Q: What does PBEsol give for Bi-I(0001) surface (11.6-Å-thick slab)?
A: The E$_{vac}$ − E$_{F}$ is 4.3 eV.
In experiments on Bi (A7, R-3m), the work function is 4.28 eV (thermionic).

Q: What does r2SCAN give for the (110) surface of YPtSb (space group F-43m) (11.5 Å film)?
A: The E$_{vac}$ − E$_{F}$ is 3.6 eV.

Task: estimate the r2SCAN result for rhombohedral Sn$_{4}$As$_{3}$(10-11) surface (space group R-3m, No. 166) (10.6-Å-thick slab).
Answer: E$_{vac}$ − E$_{F}$ 4.6 eV

Q: What does PBEsol give for trigonal Ta$_{2}$CN(11-20) surface (space group P3m1, No. 156) (4.8-Å-thick slab)?
A: The E$_{vac}$ − E$_{F}$ is 4.0 eV.

Q: What does PBE give for cubic NbMn$_{2}$Al(110) surface (space group Fm-3m, No. 225) (6.4-Å-thick slab)?
A: The E$_{vac}$ − E$_{F}$ is 4.6 eV.

Q: What does r2SCAN give for the (010) surface of HfZr2N3 (space group Immm) (4.5 Å film)?
A: The E$_{vac}$ − E$_{F}$ is 2.6 eV.

Task: estimate the PBEsol result for eta-Hf$_{3}$N$_{2}$(11-20) surface (space group R-3m, No. 166) (9.6-Å-thick slab).
Answer: E$_{vac}$ − E$_{F}$ 3.2 eV

Task: estimate the PBE result for a (110) surface slab of AlNi (thickness: approx. 10 Å).
Answer: E$_{vac}$ − E$_{F}$ 4.8 eV

Task: estimate the PBE result for orthorhombic TiTaNbMo$_{3}$(010) surface (space group Cmm2, No. 35) (6.8-Å-thick slab).
Answer: E$_{vac}$ − E$_{F}$ 4.3 eV

Q: What does vdW-DF give for a free-standing 2D crystal of trigonal VSe$_{2}$ (space group P-3m1, No. 164) (2 monolayers)?
A: The E$_{vac}$ − E$_{F}$ is 5.4 eV.
As measured, VSe2 (P-3m1) has a work function of 5 eV (film, 1 layer, 300 K, synchrotron photoemission).

Task: estimate the r2SCAN result for the (11-20) surface of TiP-type HfP (space group P63/mmc) (7.3 Å film).
Answer: E$_{vac}$ − E$_{F}$ 4.0 eV

Q: What does PBEsol give for a free-standing 2D crystal of 1T-TiSSe (space group P3m1, No. 156) (1L)?
A: The E$_{vac}$ − E$_{F}$ is 5.5 eV.

Task: estimate the PBEsol result for tetragonal Ti$_{2}$VC$_{2}$N(110) surface (space group I4mm, No. 107) (4.2-Å-thick slab).
Answer: E$_{vac}$ − E$_{F}$ 3.5 eV

Q: What does PBE give for Cu(110) surface (6.3-Å-thick slab)?
A: The E$_{vac}$ − E$_{F}$ is 4.2 eV.
In experiments on it, the work function is 4.7 eV (fcc, (110) face).

Q: What does PBE give for hexagonal LiYGa$_{4}$(11-20) surface (space group P-6m2, No. 187) (4.4-Å-thick slab)?
A: The E$_{vac}$ − E$_{F}$ is 4.0 eV.

Q: What does PBE give for a neutral Ge vacancy in a sheet of GeBi2Te4 (under +1% of biaxial strain in its plane, 28-atom cell) (remark: doubtful)?
A: The E$_{vac}$ − E$_{F}$ is 5.2 eV.